DFT results

PS2Te (No. 1)
functional: GW (G₀W₀@PBEsol)
calculated energy band gap: 1.68 eV

Sc2GaN3 (scandium gallium nitride) (No. 71), lattice fixed to that of Sc2AlN3
functional: HSEsol
calculated energy band gap: 1.84 eV

ordered Cd0.25Zn0.75O (No. 115)
functional: HSE
calculated energy band gap: 1.83 eV
measured: Cd0.25Zn0.75O (alloy, P63mc): band gap 2.46 eV (film, near-band-edge luminescence)

CNNb2Ta2 (No. 44)
functional: HSE
calculated energy band gap: 0.00 eV

Au2MgSSe3Si (No. 8)
functional: HSE12
calculated energy band gap: 1.45 eV

intermetallic AuZnAl4 (No. 141)
functional: r2SCAN+rVV10
calculated energy band gap: 0.00 eV

Al3As3Ga2NP (No. 8)
functional: HSE
calculated energy band gap: 1.11 eV

TaNb2AlB8 (P6/mmm)
functional: MS-PBEl
calculated energy band gap: 0.00 eV

InGaSTe (P-3m1)
functional: HISS+SOC
calculated energy band gap: 0.44 eV

delafossite O2PdRh, -2% [11-20] uniaxial strain
functional: rev-vdW-DF2
calculated energy band gap: 0.00 eV
measured: unstrained O2PdRh (R-3m): band gap 0 eV (metallic, no gap)

intermetallic Sc2RhZn (No. 225)
functional: DFT-LDA
calculated energy band gap: 0.00 eV

ordered In0.25Ga0.75As (No. 38)
functional: DD-RSH-CAM+SOC
calculated energy band gap: 0.72 eV
measured: In0.25Ga0.75As (alloy, F-43m): band gap 1.18 eV (film, strained on GaAs, optical measurement)

Ge2Si2Ta3Te4Zr (No. 42)
functional: HSE06+D3(BJ)
calculated energy band gap: 0.00 eV

c-BN
functional: HSE
calculated energy band gap: 5.80 eV
measured: band gap 6.1 eV (zinc blende, indirect)

Al3P2As (I-4m2), +3% biaxial strain in the (001) plane, other dimensions held
functional: DD-RSH-CAM
calculated energy band gap: 2.20 eV

intermetallic Hf3Ti2In (No. 65), under 3 GPa pressure
functional: HSE
calculated energy band gap: 0.00 eV

GaO (gallium oxide) (No. 44), +1% [010] uniaxial strain
functional: DFT-LDA
calculated energy band gap: 1.39 eV

D03 AlCu3, -1% [001] uniaxial strain
functional: HSE
calculated energy band gap: 0.00 eV

TaRu3 (Pm-3m)
functional: HSE
calculated energy band gap: 0.00 eV

K3TaS4 (potassium tantalum sulfide) (No. 217)
functional: HSE
calculated energy band gap: 3.51 eV

Mg3ZnGe2O8 (R-3m)
functional: HSE
calculated energy band gap: 4.41 eV

intermetallic AgPdSn (No. 26), lattice fixed to that of AgInSn
functional: r2SCAN+D3(BJ)
calculated energy band gap: 0.00 eV

intermetallic SrCuGa2Sn (No. 44), lattice fixed to that of SrAuGa2Sn
functional: r²SCAN
calculated energy band gap: 0.00 eV

ordered Sn0.5Ge0.5O (No. 129), +1% [100] uniaxial strain
functional: HSE
calculated energy band gap: 1.25 eV

PbSn5Te6 (C2/m)
functional: HSE
calculated energy band gap: 0.38 eV

HfWTi2Si4 (hafnium tungsten titanium silicide) (No. 6)
functional: HSE
calculated energy band gap: 0.00 eV

Sc3Au2Sn3 (P-62m)
functional: MS2
calculated energy band gap: 0.00 eV

ordered Cs0.5Rb0.5BiS2 (No. 5)
functional: GGA-PBEsol
calculated energy band gap: 1.74 eV

CdSnZn2Te4 (cadmium tin zinc telluride) (No. 12)
functional: HSE
calculated energy band gap: 0.00 eV

Na2TlInBr4 (sodium thallium indium bromide) (No. 10), +3% uniaxial deformation along [100], cell otherwise fixed
functional: N12-SX
calculated energy band gap: 3.48 eV

intermetallic Zr5TaIr2 (No. 115), lattice fixed to that of Ti5TaIr2
functional: AM05
calculated energy band gap: 0.00 eV

InSeI (C2/m)
functional: HSE06+D3(BJ)
calculated energy band gap: 2.03 eV